First-principles data

Crystal & Space group & System & experiment & Functional & Remark & Result \\
\hline
aluminum hafnium nitride AlHf$_3$N$_2$ & P6$_3$/mmc, hexagonal & (10$\bar{1}$2)-oriented surface & - & r2SCAN & - & work function Φ 3.52 eV \\
AgO & P21/c & - & - & r2SCAN & - & magnetic moment per atom 0.00 μB per atom \\
zirconium manganese silicide ZrMn$_4$Si$_2$ & P4$_2$/mnm, tetragonal & - & - & r2SCAN & - & largest atomic magnetic moment 2.83 Bohr magnetons; μ$_{0M}$ 0.00 T; unsigned degree of spin polarisation at E$_F$ 0.00 %; energy of the lowest non-ferromagnetic order relative to the ferromagnetic state -202 meV per magnetic atom \\
ordered Hf$_{0.5}$Zr$_{0.5}$Fe$_2$ (110) & F$\bar{4}$3m, cubic & - & - & r2SCAN & - & surface energy σ 2.59 J/m2 \\
yttrium molybdenum oxide YMoO$_3$ & Pnma, orthorhombic & - & - & r2SCAN+U & - & r2SCAN+U BTE phonon MFP at 50% thermal conductivity accumulation at room temperature 2.2 nm; Γ$_{4ph}$/Γ$_{total}$ of heat-carrying phonons at room temperature (r2SCAN+U, BTE) 29.0 %; ratio of polycrystalline (50 nm grains) to single-crystal lattice thermal conductivity at room temperature in r2SCAN+U 85.9 % \\
Ba2Zr7O16 & R-3 & (11-23) surface & - & r2SCAN & - & surface energy σ 0.84 J/m2 \\
zinc-blende ZnSe & - & bands: hse06, direction: fastest, kelvin: 300, field: 100, length: 50, mass: 0.14, screening: 0.056 & - & ensemble Monte Carlo (on r2SCAN's valleys corrected by HSE06, with an input set by hand) & with an input chosen by hand & peak electron drift velocity 1.72 10⁷ cm/s; field required for 90% of maximum electron velocity 29 kV/cm; electron peak-velocity field 37 kV/cm; electron drift velocity reduction from E$_{peak}$ to 2E_peak 33 %; drift velocity of electrons in an electric field of 100 kV/cm 0.96 10⁷ cm/s; electron ⟨E⟩ at 100 kV/cm 1.139 eV \\
Hf$_5$Rh$_2$In$_4$ intermetallic & Pbam, orthorhombic & - & volume 19.88 Å³/atom (diffraction) & r2SCAN & - & mean atomic volume 20.1 Å³ per atom \\
lithium titanium phosphide Li$_{11}$TiP$_5$ & Cm, monoclinic & - & - & PBEsol & - & magnetic moment per atom 0.00 μB per atom \\
CuMg2V2O8 & P-1 & - & - & r2SCAN+U & - & largest atomic magnetic moment 0.69 Bohr magnetons; μ$_{0M}$ 0.00 T; energy of the lowest non-ferromagnetic order relative to the ferromagnetic state -5.3 meV per magnetic atom \\
Ti3Co4Cu & R-3m & - & - & r2SCAN, with a core hole & - & average Co 2p3/2 binding energy (core-hole method) 778.48 eV; range of Co 2p3/2 core-level binding energies across sites 0.27 eV \\
mercury ruthenium oxide HgRuO$_4$ & P2/c, monoclinic & temperature: 300, mass of: Hg, mass: 65.4 & - & Boltzmann equation in r2SCAN+rVV10, with Hg's mass set to 65.4 & without scattering by electrons or spins & κ$_l$,avg (300 K, BTE, r2SCAN, mass of one element modified) 4.52 W/(m·K); largest principal value of the r2SCAN BTE lattice thermal conductivity tensor at room temperature with the mass of one element artificially altered 8.54 W/(m·K); lowest directional κ$_L$ at room temperature (r2SCAN, phonon BTE, mass of one element altered) 1.82 W/(m·K); ratio of κ$_{ph}$ along the most conductive direction to that along the least conductive at room temperature with one element assigned a different mass (Boltzmann transport, r²SCAN meta-GGA) 4.68; isotopically pure average lattice thermal conductivity at room temperature (r2SCAN, BTE, one element's mass changed) 4.54 W/(m·K); lattice thermal conductivity along the a axis at room temperature from the Boltzmann transport equation in r2SCAN with the atomic mass of one element changed 3.96 W/(m·K) \\
Al1 As1 S1 Zn1 & R3m, rhombohedral & - & - & derived from AMSET without the carriers' screening of phonons (r2SCAN's bands fitted to HSE06's, with spin-orbit coupling), and from the phonons' Boltzmann equation (r2SCAN) & - & n-type zT_max at 900 K with κ$_{lat}$ extrapolated from 300 K 0.174 \\
Na2SrGeSe4 & I-42m & - & - & HSE06 & - & theoretical lowest direct bandgap 2.65 eV \\
CrB-type YCo & Cmcm, orthorhombic & - & - & r2SCAN & - & bulk elastic modulus 70 GPa \\
indium gallium telluride InGaTe$_3$ & Cc, monoclinic & - & - & r2SCAN & - & enthalpy of formation -0.43 eV atom⁻¹ \\
Ge1 O4 Ti1 & Cmmm, orthorhombic & - & - & AMSET without the carriers' screening of phonons (r2SCAN's bands fitted to HSE06's, with spin-orbit coupling) & - & AMSET-calculated hole mobility μ$_h$ at 900 K 1 cm² V⁻¹ s⁻¹; p-type PF_max (AMSET, 900 K) 2.8 μW/(cm K²); thermoelectric power from AMSET for 10¹⁹ holes/cm³ at 900 K 467 μV K⁻¹; dimensionless figure of merit at 900 K, optimized over hole concentration, for an assumed phonon thermal conductivity 0.20; AMSET hole mobility along the second-best axis at 900 K 2 cm² V⁻¹ s⁻¹; 1/τ$_{POP}$ (holes, pure crystal, 900 K) 645.4 per ps \\
L12 MnPt3 & Pm-3m & - & - & r2SCAN & - & photon-energy span of the hyperbolic band 0.00 eV; chroma 7; CIE 1976 lightness (L*) 79; CIE a* 3; b* value -6; smallest eigenvalue of the plasma frequency tensor 6.27 eV \\
Nd$_{3}$O$_{6}$Pb & R$\bar{3}$ & - & - & Boltzmann equation in r2SCAN & - & fractional contribution of intermode tunnelling to κ$_{ph}$ at room temperature from the phonon Boltzmann equation in r2SCAN 9.35 %; max-to-min anisotropy ratio of the phonon thermal conductivity at room temperature from r²SCAN BTE calculations 1.06; κ$_{lat}$ along the lowest-conductivity axis (T = 300 K, BTE, r²SCAN) 4.09 W/(m·K); mean relative spectral width of the phonon modes at room temperature from Boltzmann transport theory at the r²SCAN level 2.46 %; mean phonon thermal conductivity at room temperature calculated with the r2SCAN functional 4.17 W/(m·K) \\
Ni6ZnSb & P-6m2 & - & - & r2SCAN & - & √⟨v_F²⟩ 2.42 10⁵ m/s; ω$_p$ (E ∥ a) 2.41 eV; b-axis plasma energy ħω_p 2.41 eV; Drude plasma frequency for E ∥ c 3.51 eV \\
CClF3 & Cmc21 & - & - & HSE06+D3 & - & theoretical band gap E$_g$ 8.51 eV \\
sodium neodymium oxide NaNdO$_2$ & I4$_1$/amd, tetragonal & - & - & r2SCAN & - & mean atomic volume 15.4 Å³ per atom \\
Nd$_2$Ni$_2$Rh intermetallic & Cmce, orthorhombic & - & - & r2SCAN & - & modulus of rigidity (G) 24 GPa; Young's modulus of elasticity 67 GPa \\
magnesium mercury telluride Mg$_2$HgTe$_3$ & Imm2, orthorhombic & (132)-oriented surface & - & r2SCAN+rVV10 & - & surface energy σ 0.39 J/m2 \\
CuNi2O4 & Fd-3m & - & - & r2SCAN, with independent particles & - & extinction coefficient κ of the film at a wavelength of 248 nm 1.04; 248 nm refractive index (RI) of the film 1.77 \\
Cd1 Ge1 Li2 O4 & Pmn2$_1$, orthorhombic & - & - & DD-r2SCANH with spin-orbit coupling & - & excess of the smallest direct bandgap over the fundamental bandgap at the DD-r2SCANH level 0.14 eV \\
Sc3AlO6 & Cmc21 & - & - & HSE06 & - & theoretical band gap E$_g$ 6.03 eV \\
trigonal Ti$_2$C & R$\bar{3}$m, rhombohedral & spin-orbit: if heavy & - & anisotropic Eliashberg theory in r2SCAN & - & anisotropic Eliashberg T$_c$ (r2SCAN, with any spin-orbit correction) 0.6 K \\
As1 C2 Th2 & C2/c, monoclinic & - & - & r2SCAN & - & density ρ 9.13 g/cm^3; energy relative to competing phases -47 meV/atom; atomisation energy per atom 6.92 eV atom⁻¹; electronic density of states at the Fermi level N(E$_F$) 0.16 per eV per atom \\
B2 Co2 N3 Y3 & I4/mmm, tetragonal & - & - & r2SCAN & the magnetic order is undecided & largest atomic magnetic moment 0.12 Bohr magnetons; μ$_{0M}$ 0.02 T; unsigned degree of spin polarisation at E$_F$ 26 %; energy of the lowest non-ferromagnetic order relative to the ferromagnetic state 1 meV per magnetic atom \\
Ba1 H2 O1 & Pnma, orthorhombic & - & - & DD-r2SCANH with spin-orbit coupling & - & excess of the smallest direct bandgap over the fundamental bandgap at the DD-r2SCANH level 0.14 eV \\
Ag5Ga & C2/m & - & - & OFR2 & - & magnetic moment per atom 0.00 μB per atom \\